When AgAlS2 in R-3m (+1% biaxial strain in the (0001) plane) is calculated with HSE06, the theoretical band gap E_g is 2.7 eV. In experiments on unstrained AgAlS2 (I-42d), the band gap is 3.13 eV (single crystal, room-temperature gap).
When HfZrTiS6 in Cm, no. 8 (ε_[010] = +1.2%, uniaxial) is calculated with TASK, the theoretical band gap E_g is 1.1 eV.